Formula & Space group & Case & Method & Remark & Result & measured \\
\hline
S₂TeY₂ & Immm, #71 & temperature: 300 & r²SCAN+rVV10 & - & lattice thermal conductivity in its best direction at 300 K by the Boltzmann equation in r2SCAN 5.57 W/(m K); mean lattice thermal conductivity with one isotope of each element at 300 K by the Boltzmann equation in r2SCAN 4.84 W/(m K); share of the heat-carrying phonons' scattering that is by four-phonon collisions in r2SCAN with dispersion forces at 300 K 25 %; free path beyond which half of the heat is carried at 300 K by the Boltzmann equation in r2SCAN 22.6 nm; lattice thermal conductivity along a at 300 K by the Boltzmann equation in r2SCAN 5.33 W/(m K); lattice thermal conductivity along b at 300 K by the Boltzmann equation in r2SCAN 5.57 W/(m K) & - \\
C₆Si₅ & R3̄c, #167 & temperature: 300 & r2SCAN & - & lattice thermal conductivity in its best direction at 300 K by the Boltzmann equation in r2SCAN 139.58 W/(m K); mean lattice thermal conductivity with one isotope of each element at 300 K by the Boltzmann equation in r2SCAN 145.56 W/(m K); share of the heat-carrying phonons' scattering that is by four-phonon collisions at 300 K by the Boltzmann equation in r2SCAN 1.0 %; free path beyond which half of the heat is carried at 300 K by the Boltzmann equation in r2SCAN 420.7 nm; lattice thermal conductivity along a at 300 K by the Boltzmann equation in r2SCAN 139.49 W/(m K); lattice thermal conductivity along b at 300 K by the Boltzmann equation in r2SCAN 139.49 W/(m K) & - \\
zinc-blende GeC & F-43m & temperature: 300, grain: 20 & r2SCAN & - & lattice thermal conductivity in its best direction at 300 K by the Boltzmann equation in r2SCAN 286.72 W/(m K); mean lattice thermal conductivity with one isotope of each element at 300 K by the Boltzmann equation in r2SCAN 1172.33 W/(m K); share of the heat-carrying phonons' scattering that is by four-phonon collisions at 300 K by the Boltzmann equation in r2SCAN 2.0 %; free path beyond which half of the heat is carried at 300 K by the Boltzmann equation in r2SCAN 436.3 nm; lattice thermal conductivity along a at 300 K by the Boltzmann equation in r2SCAN 286.72 W/(m K); lattice thermal conductivity along b at 300 K by the Boltzmann equation in r2SCAN 286.72 W/(m K) & - \\
La₄O₁₃PbSi₃ & P6₃, #173 & temperature: 300 & r2SCAN & - & lattice thermal conductivity in its best direction at 300 K by the Boltzmann equation in r2SCAN 1.29 W/(m K); mean lattice thermal conductivity with one isotope of each element at 300 K by the Boltzmann equation in r2SCAN 1.11 W/(m K); share of the heat-carrying phonons' scattering that is by four-phonon collisions at 300 K by the Boltzmann equation in r2SCAN 15.6 %; free path beyond which half of the heat is carried at 300 K by the Boltzmann equation in r2SCAN 13.5 nm; lattice thermal conductivity along a at 300 K by the Boltzmann equation in r2SCAN 1.01 W/(m K); lattice thermal conductivity along b at 300 K by the Boltzmann equation in r2SCAN 1.01 W/(m K) & - \\
magnesium aluminate spinel & Fd3̄m, #227 & - & r2SCAN & - & lattice thermal conductivity in its best direction at 300 K by the Boltzmann equation in r2SCAN 35.76 W/(m K) & - \\
Sr3LuBi3 & P213 & temperature: 300 & r²SCAN+rVV10 & - & lattice thermal conductivity in its best direction at 300 K by the Boltzmann equation in r2SCAN 0.62 W/(m K); mean lattice thermal conductivity with one isotope of each element at 300 K by the Boltzmann equation in r2SCAN 0.62 W/(m K); share of the heat-carrying phonons' scattering that is by four-phonon collisions at 300 K by the Boltzmann equation in r2SCAN 13.3 %; free path beyond which half of the heat is carried at 300 K by the Boltzmann equation in r2SCAN 7.3 nm; lattice thermal conductivity along a at 300 K by the Boltzmann equation in r2SCAN 0.62 W/(m K); lattice thermal conductivity along b at 300 K by the Boltzmann equation in r2SCAN 0.62 W/(m K) & - \\
MgP2 & Pna21 & - & r2SCAN & - & lattice thermal conductivity in its best direction at 300 K by the Boltzmann equation in r2SCAN 14.98 W/(m K) & - \\
AlBNP & R3m, #160 & temperature: 300, grain: 20 & r2SCAN & - & lattice thermal conductivity in its best direction at 300 K by the Boltzmann equation in r2SCAN 235.31 W/(m K); mean lattice thermal conductivity with one isotope of each element at 300 K by the Boltzmann equation in r2SCAN 213.17 W/(m K); share of the heat-carrying phonons' scattering that is by four-phonon collisions at 300 K by the Boltzmann equation in r2SCAN 2.3 %; free path beyond which half of the heat is carried at 300 K by the Boltzmann equation in r2SCAN 188.4 nm; lattice thermal conductivity along a at 300 K by the Boltzmann equation in r2SCAN 235.31 W/(m K); lattice thermal conductivity along b at 300 K by the Boltzmann equation in r2SCAN 235.31 W/(m K) & - \\
RbSc₅Te₈ & C2/m, #12 & temperature: 300 & r2SCAN & - & lattice thermal conductivity in its best direction at 300 K by the Boltzmann equation in r2SCAN 0.91 W/(m K); mean lattice thermal conductivity with one isotope of each element at 300 K by the Boltzmann equation in r2SCAN 0.63 W/(m K); share of the heat-carrying phonons' scattering that is by four-phonon collisions at 300 K by the Boltzmann equation in r2SCAN 22.6 %; free path beyond which half of the heat is carried at 300 K by the Boltzmann equation in r2SCAN 2.9 nm; lattice thermal conductivity along a at 300 K by the Boltzmann equation in r2SCAN 0.49 W/(m K); lattice thermal conductivity along b at 300 K by the Boltzmann equation in r2SCAN 0.91 W/(m K) & - \\
CaCuO₆Pt₂ & Cmmm, #65 & temperature: 300 & r2SCAN & without scattering by spins & lattice thermal conductivity in its best direction at 300 K by the Boltzmann equation in r2SCAN 57.06 W/(m K); mean lattice thermal conductivity with one isotope of each element at 300 K by the Boltzmann equation in r2SCAN 38.88 W/(m K); lattice thermal conductivity along a at 300 K by the Boltzmann equation in r2SCAN 31.99 W/(m K); lattice thermal conductivity along b at 300 K by the Boltzmann equation in r2SCAN 25.65 W/(m K); lattice thermal conductivity along c at 300 K by the Boltzmann equation in r2SCAN 57.06 W/(m K) & - \\
BiLaO₄ & C2/c, #15 & - & r2SCAN & - & lattice thermal conductivity in its best direction at 300 K by the Boltzmann equation in r2SCAN 5.46 W/(m K) & - \\
AlC₂NSi₂ & P3m1, #156 & temperature: 300, grain: 20 & r2SCAN & - & lattice thermal conductivity in its best direction at 300 K by the Boltzmann equation in r2SCAN 269.00 W/(m K); mean lattice thermal conductivity with one isotope of each element at 300 K by the Boltzmann equation in r2SCAN 252.79 W/(m K); share of the heat-carrying phonons' scattering that is by four-phonon collisions at 300 K by the Boltzmann equation in r2SCAN 1.4 %; free path beyond which half of the heat is carried at 300 K by the Boltzmann equation in r2SCAN 206.8 nm; lattice thermal conductivity along a at 300 K by the Boltzmann equation in r2SCAN 269.00 W/(m K); lattice thermal conductivity along b at 300 K by the Boltzmann equation in r2SCAN 269.00 W/(m K) & - \\
alpha-gallium oxide & R3̄c, #167 & - & r2SCAN & - & lattice thermal conductivity in its best direction at 300 K by the Boltzmann equation in r2SCAN 16.95 W/(m K) & - \\
CaCdHf2O6 & R3 & temperature: 300 & r2SCAN & - & lattice thermal conductivity in its best direction at 300 K by the Boltzmann equation in r2SCAN 7.75 W/(m K); mean lattice thermal conductivity with one isotope of each element at 300 K by the Boltzmann equation in r2SCAN 7.08 W/(m K); share of the heat-carrying phonons' scattering that is by four-phonon collisions at 300 K by the Boltzmann equation in r2SCAN 6.4 %; free path beyond which half of the heat is carried at 300 K by the Boltzmann equation in r2SCAN 84.9 nm; lattice thermal conductivity along a at 300 K by the Boltzmann equation in r2SCAN 7.75 W/(m K); lattice thermal conductivity along b at 300 K by the Boltzmann equation in r2SCAN 7.75 W/(m K) & - \\
magnesium hydride (MgH₂) & P3̄1m, #162 & temperature: 300 & r2SCAN & - & lattice thermal conductivity in its best direction at 300 K by the Boltzmann equation in r2SCAN 19.77 W/(m K); mean lattice thermal conductivity with one isotope of each element at 300 K by the Boltzmann equation in r2SCAN 22.12 W/(m K); share of the heat-carrying phonons' scattering that is by four-phonon collisions at 300 K by the Boltzmann equation in r2SCAN 5.0 %; free path beyond which half of the heat is carried at 300 K by the Boltzmann equation in r2SCAN 64.7 nm; lattice thermal conductivity along a at 300 K by the Boltzmann equation in r2SCAN 19.65 W/(m K); lattice thermal conductivity along b at 300 K by the Boltzmann equation in r2SCAN 19.65 W/(m K) & - \\
rutile hafnium oxide & - & temperature: 300 & r2SCAN & - & lattice thermal conductivity in its best direction at 300 K by the Boltzmann equation in r2SCAN 34.47 W/(m K); mean lattice thermal conductivity with one isotope of each element at 300 K by the Boltzmann equation in r2SCAN 26.55 W/(m K); share of the heat-carrying phonons' scattering that is by four-phonon collisions at 300 K by the Boltzmann equation in r2SCAN 5.3 %; free path beyond which half of the heat is carried at 300 K by the Boltzmann equation in r2SCAN 54.6 nm; lattice thermal conductivity along a at 300 K by the Boltzmann equation in r2SCAN 22.36 W/(m K); lattice thermal conductivity along b at 300 K by the Boltzmann equation in r2SCAN 22.36 W/(m K) & HfO2 (phase not stated): thermal conductivity = 1.7 W/(m K) (typical insulator ceramic) \\
Ba2GeP4 & I-42d & temperature: 300 & r2SCAN & - & lattice thermal conductivity in its best direction at 300 K by the Boltzmann equation in r2SCAN 1.92 W/(m K); mean lattice thermal conductivity with one isotope of each element at 300 K by the Boltzmann equation in r2SCAN 1.77 W/(m K); share of the heat-carrying phonons' scattering that is by four-phonon collisions at 300 K by the Boltzmann equation in r2SCAN 6.3 %; free path beyond which half of the heat is carried at 300 K by the Boltzmann equation in r2SCAN 24.4 nm; lattice thermal conductivity along a at 300 K by the Boltzmann equation in r2SCAN 1.92 W/(m K); lattice thermal conductivity along b at 300 K by the Boltzmann equation in r2SCAN 1.92 W/(m K) & - \\
BeSiB2O6 & Fdd2 & temperature: 300, grain: 20 & r2SCAN & - & lattice thermal conductivity in its best direction at 300 K by the Boltzmann equation in r2SCAN 48.35 W/(m K); mean lattice thermal conductivity with one isotope of each element at 300 K by the Boltzmann equation in r2SCAN 45.36 W/(m K); share of the heat-carrying phonons' scattering that is by four-phonon collisions at 300 K by the Boltzmann equation in r2SCAN 2.5 %; free path beyond which half of the heat is carried at 300 K by the Boltzmann equation in r2SCAN 98.1 nm; lattice thermal conductivity along a at 300 K by the Boltzmann equation in r2SCAN 41.52 W/(m K); lattice thermal conductivity along b at 300 K by the Boltzmann equation in r2SCAN 48.35 W/(m K) & - \\
MgZnBr4 & Cmcm & - & r2SCAN & - & lattice thermal conductivity in its best direction at 300 K by the Boltzmann equation in r2SCAN 1.75 W/(m K) & - \\
BaO₁₂Pb₈Rb₆ & R3, #146 & temperature: 300 & r2SCAN & - & lattice thermal conductivity in its best direction at 300 K by the Boltzmann equation in r2SCAN 0.85 W/(m K); mean lattice thermal conductivity with one isotope of each element at 300 K by the Boltzmann equation in r2SCAN 0.83 W/(m K); share of the heat-carrying phonons' scattering that is by four-phonon collisions at 300 K by the Boltzmann equation in r2SCAN 9.5 %; free path beyond which half of the heat is carried at 300 K by the Boltzmann equation in r2SCAN 34.4 nm; lattice thermal conductivity along a at 300 K by the Boltzmann equation in r2SCAN 0.85 W/(m K); lattice thermal conductivity along b at 300 K by the Boltzmann equation in r2SCAN 0.85 W/(m K) & - \\
AuInSiTe₄ & P222, #16 & - & r2SCAN & - & lattice thermal conductivity in its best direction at 300 K by the Boltzmann equation in r2SCAN 1.01 W/(m K) & - \\
BiCuTeSe & R3m & temperature: 300 & r2SCAN & - & lattice thermal conductivity in its best direction at 300 K by the Boltzmann equation in r2SCAN 1.33 W/(m K); mean lattice thermal conductivity with one isotope of each element at 300 K by the Boltzmann equation in r2SCAN 1.23 W/(m K); share of the heat-carrying phonons' scattering that is by four-phonon collisions at 300 K by the Boltzmann equation in r2SCAN 14.0 %; free path beyond which half of the heat is carried at 300 K by the Boltzmann equation in r2SCAN 43.2 nm; lattice thermal conductivity along a at 300 K by the Boltzmann equation in r2SCAN 1.33 W/(m K); lattice thermal conductivity along b at 300 K by the Boltzmann equation in r2SCAN 1.33 W/(m K) & - \\
GeSnTe₂ & Cm, #8 & temperature: 300 & r2SCAN & - & lattice thermal conductivity in its best direction at 300 K by the Boltzmann equation in r2SCAN 1.98 W/(m K); mean lattice thermal conductivity with one isotope of each element at 300 K by the Boltzmann equation in r2SCAN 1.66 W/(m K); share of the heat-carrying phonons' scattering that is by four-phonon collisions at 300 K by the Boltzmann equation in r2SCAN 14.1 %; free path beyond which half of the heat is carried at 300 K by the Boltzmann equation in r2SCAN 11.2 nm; lattice thermal conductivity along a at 300 K by the Boltzmann equation in r2SCAN 1.05 W/(m K); lattice thermal conductivity along b at 300 K by the Boltzmann equation in r2SCAN 1.96 W/(m K) & - \\
YTa3S6 & P6322 & temperature: 300 & r²SCAN+rVV10 & - & lattice thermal conductivity in its best direction at 300 K by the Boltzmann equation in r2SCAN 18.78 W/(m K); mean lattice thermal conductivity with one isotope of each element at 300 K by the Boltzmann equation in r2SCAN 14.87 W/(m K); share of the heat-carrying phonons' scattering that is by four-phonon collisions at 300 K by the Boltzmann equation in r2SCAN 4.2 %; free path beyond which half of the heat is carried at 300 K by the Boltzmann equation in r2SCAN 106.2 nm; lattice thermal conductivity along a at 300 K by the Boltzmann equation in r2SCAN 18.78 W/(m K); lattice thermal conductivity along b at 300 K by the Boltzmann equation in r2SCAN 18.78 W/(m K) & - \\
full-Heusler GeRu₂Ti & - & temperature: 300 & r²SCAN+rVV10 & without scattering by electrons & lattice thermal conductivity in its best direction at 300 K by the Boltzmann equation in r2SCAN 27.80 W/(m K); mean lattice thermal conductivity with one isotope of each element at 300 K by the Boltzmann equation in r2SCAN 35.61 W/(m K); lattice thermal conductivity along a at 300 K by the Boltzmann equation in r2SCAN 27.80 W/(m K); lattice thermal conductivity along b at 300 K by the Boltzmann equation in r2SCAN 27.80 W/(m K); lattice thermal conductivity along c at 300 K by the Boltzmann equation in r2SCAN 27.80 W/(m K) & thermal conductivity = 11.2 W/(m K) (polycrystal, 300 K, less the electrons' part, PPMS thermal transport) \\
AgScTe₂ & P6₃mc, #186 & temperature: 300 & r2SCAN & - & lattice thermal conductivity in its best direction at 300 K by the Boltzmann equation in r2SCAN 1.28 W/(m K); mean lattice thermal conductivity with one isotope of each element at 300 K by the Boltzmann equation in r2SCAN 1.16 W/(m K); share of the heat-carrying phonons' scattering that is by four-phonon collisions at 300 K by the Boltzmann equation in r2SCAN 20.2 %; free path beyond which half of the heat is carried at 300 K by the Boltzmann equation in r2SCAN 35.3 nm; lattice thermal conductivity along a at 300 K by the Boltzmann equation in r2SCAN 1.28 W/(m K); lattice thermal conductivity along b at 300 K by the Boltzmann equation in r2SCAN 1.28 W/(m K) & - \\
Nb₃O₆Sc & P6₃22, #182 & temperature: 300 & r2SCAN & - & lattice thermal conductivity in its best direction at 300 K by the Boltzmann equation in r2SCAN 33.40 W/(m K); mean lattice thermal conductivity with one isotope of each element at 300 K by the Boltzmann equation in r2SCAN 26.18 W/(m K); share of the heat-carrying phonons' scattering that is by four-phonon collisions at 300 K by the Boltzmann equation in r2SCAN 2.0 %; free path beyond which half of the heat is carried at 300 K by the Boltzmann equation in r2SCAN 67.7 nm; lattice thermal conductivity along a at 300 K by the Boltzmann equation in r2SCAN 33.40 W/(m K); lattice thermal conductivity along b at 300 K by the Boltzmann equation in r2SCAN 33.40 W/(m K) & - \\
O₄PtZn₂ & Cmmm, #65 & - & r2SCAN & - & lattice thermal conductivity in its best direction at 300 K by the Boltzmann equation in r2SCAN 8.09 W/(m K) & - \\
Mg₂S₃Zn & I4̄m2, #119 & temperature: 300, grain: 20 & r2SCAN & - & lattice thermal conductivity in its best direction at 300 K by the Boltzmann equation in r2SCAN 18.84 W/(m K); mean lattice thermal conductivity with one isotope of each element at 300 K by the Boltzmann equation in r2SCAN 16.98 W/(m K); share of the heat-carrying phonons' scattering that is by four-phonon collisions at 300 K by the Boltzmann equation in r2SCAN 9.1 %; free path beyond which half of the heat is carried at 300 K by the Boltzmann equation in r2SCAN 81.3 nm; lattice thermal conductivity along a at 300 K by the Boltzmann equation in r2SCAN 18.84 W/(m K); lattice thermal conductivity along b at 300 K by the Boltzmann equation in r2SCAN 18.84 W/(m K) & - \\
calcium polonide (CaPo) & Fm3̄m, #225 & temperature: 300 & r2SCAN & - & lattice thermal conductivity in its best direction at 300 K by the Boltzmann equation in r2SCAN 7.99 W/(m K); mean lattice thermal conductivity with one isotope of each element at 300 K by the Boltzmann equation in r2SCAN 8.01 W/(m K); share of the heat-carrying phonons' scattering that is by four-phonon collisions at 300 K by the Boltzmann equation in r2SCAN 19.7 %; free path beyond which half of the heat is carried at 300 K by the Boltzmann equation in r2SCAN 71.4 nm; lattice thermal conductivity along a at 300 K by the Boltzmann equation in r2SCAN 7.99 W/(m K); lattice thermal conductivity along b at 300 K by the Boltzmann equation in r2SCAN 7.99 W/(m K) & - \\
wurtzite boron arsenide & - & temperature: 300 & r2SCAN & - & lattice thermal conductivity in its best direction at 300 K by the Boltzmann equation in r2SCAN 1168.13 W/(m K); mean lattice thermal conductivity with one isotope of each element at 300 K by the Boltzmann equation in r2SCAN 1238.09 W/(m K); share of the heat-carrying phonons' scattering that is by four-phonon collisions at 300 K by the Boltzmann equation in r2SCAN 24.6 %; free path beyond which half of the heat is carried at 300 K by the Boltzmann equation in r2SCAN 1045.8 nm; lattice thermal conductivity along a at 300 K by the Boltzmann equation in r2SCAN 1168.13 W/(m K); lattice thermal conductivity along b at 300 K by the Boltzmann equation in r2SCAN 1168.13 W/(m K) & BAs (zincblende, F-43m): thermal conductivity = 1300 W/(m K) (single crystal, 298 K, nearly defect-free) \\
IrPS & Pca2₁, #29 & temperature: 300 & r2SCAN & - & lattice thermal conductivity in its best direction at 300 K by the Boltzmann equation in r2SCAN 53.52 W/(m K); mean lattice thermal conductivity with one isotope of each element at 300 K by the Boltzmann equation in r2SCAN 51.31 W/(m K); share of the heat-carrying phonons' scattering that is by four-phonon collisions at 300 K by the Boltzmann equation in r2SCAN 2.3 %; free path beyond which half of the heat is carried at 300 K by the Boltzmann equation in r2SCAN 264.2 nm; lattice thermal conductivity along a at 300 K by the Boltzmann equation in r2SCAN 52.65 W/(m K); lattice thermal conductivity along b at 300 K by the Boltzmann equation in r2SCAN 45.07 W/(m K) & - \\